Computed values

AgAuHgSiS4 [I-4] | DFT-LDA | heat of formation -0.3 eV/atom
Al2AsNO8 [P222] | PBE+D3(BJ) | heat of formation -1.3 eV/atom
ZB indium(III) phosphide | r2SCAN meta-GGA | bulk modulus 65 GPa [experiment: bulk modulus 71 GPa (cubic)]
SnGe3Te4 [Cmmm] | PET-OMAD-S (machine-learned potential) | mean atomic volume 27 Å3/atom
cubic AgInCr$_{4}$Se$_{8}$ [#216] | GGA-PBEsol | mean atomic volume 22 Å3/atom
trigonal Zn$_{2}$Cl$_{3}$Br [#156] | PBE+D3(BJ) | lowest q = 0 optical phonon frequency ν$_{opt}$ (minus sign if imaginary) 21.04 cm⁻¹ | ⟨ε$_{∞}$⟩ 3.797
monoclinic Ba$_{3}$Al$_{2}$SnO$_{8}$ [#8] | rigid-ion Morse (force field) (remark: without LO-TO splitting) | maximum zone-center phonon frequency (no LO-TO splitting) 747 cm⁻¹
GaAlNSb [Pmm2] | GGA-PBE | mean carrier speed at the Fermi energy 7.103 10⁵ m/s
trigonal molybdenum sulfide selenide [#164], -1.6% biaxial strain in the (0001) plane | GFN1-xTB (tight binding) (remark: doubtful: it relaxed to a cell whose proportions differ from the given one's by over 8%) | reciprocal of the direction-averaged inverse hole effective mass 1.445 mₑ | strain energy per atom 5.299 meV atom⁻¹ | average of the two in-plane principal stresses (tension taken as positive) -2.868 GPa
α-manganese sulphate, spins alternating (001) planes | r2SCAN+rVV10 | maximum local spin moment 4.587 μB [experiment: MnSO4 (Cmcm): ordered moment 4.8 μB (for Mn, 4.2 K, neutron powder diffraction)]
orthorhombic InGaPAs [#25] | PBE0@PBE | theoretical smallest direct gap 1.615 eV
trigonal MgCdZn$_{4}$O$_{6}$ [#156] | HSE06@PBE | theoretical smallest direct gap 1.799 eV